Simulation summary

crystal  symmetry  system  theory  remark  result  measured
zinc germanium nitride (ZnGeN$_{2}$)  No. 160  at a pressure of 12 GPa  DFT-PBEsol  without LO-TO splitting  highest-frequency Γ mode without LO–TO splitting 835 cm^-1  ZnGeN2 (Pna21) at ambient pressure: highest zone-centre phonon 785.9 cm⁻¹ (single crystal, polarized micro-Raman)
Y$_{2}$ScInN$_{4}$  No. 160  -  PET-MAD-S 1.6 (machine-learned potential)  -  E$_{form}$ -1.5 eV/atom  -